Task: estimate the PW91 result for a (10-10) slab of RuNi (R-3m, No. 166) (3.8 Å film).
Answer: work function 4.50 eV

Q: What does r²SCAN+D3(BJ) give for Te5Se (C2, No. 5)?
A: The volume is 32.9 Å³ per atom.

Q: What does DFT-PBEsol give for a (11-20) slab of AlB2-type ThAl2 (6.6 Å film)?
A: The surface energy is 1.60 J/m².

Q: What does DFT-PBEsol give for Ge2Hf3SiN8 (Pm, No. 6) (remark: doubtful)?
A: The formation energy is -0.98 eV per atom.

Task: estimate the EAM (force field) result for a (0001) slab of 2H-Ag (7.1 Å film).
Answer: surface energy 0.62 J/m²
Measurements on Ag (Fm-3m) find a mean surface energy of 1.14 J/m² (crystal-vapour).

Q: What does DFT (r2SCAN) give for cubic PbTiO3 (Pm-3m, No. 221)?
A: The calculated band gap is 1.96 eV.

Q: What does DFT-PBEsol give for a Zn-on-Al substitution in Cr2AlB2 MAB phase (1 in 5)?
A: The density of states within about 0.4 eV of the Fermi level is 0.591 states/eV per atom.

Task: estimate the WC result for a (11-20) slab of GeSi5 (P3m1, No. 156) (5.9 Å film, hydrogen-capped).
Answer: electron affinity 3.33 eV

Task: estimate the DFT-PBEsol result for half-Heusler NiMnSb.
Answer: formation energy -0.18 eV per atom

Q: What does rSCAN give for a Nb-on-Ta substitution in TaMoC2 (P-6m2, No. 187) (25% Nb)?
A: The density of states within about 0.4 eV of the Fermi level is 0.481 states/eV per atom.

Q: What does DFT (r2SCAN) give for orthorhombic InS?
A: The volume is 24.9 Å³ per atom.
Measurements on it find a volume of 23.29 Å³/atom (diffraction).

Q: What does DFT-PBE give for Cd2HgZn2S5 (Cm, No. 8)?
A: The lattice constant a is 13.43 Å, the lattice constant b is 4.042 Å, the lattice constant c is 9.980 Å, the density is 5.020 g/cm³, the mean distance to the nearest neighbour is 2.444 Å and the β of the conventional cell is 119.0 °.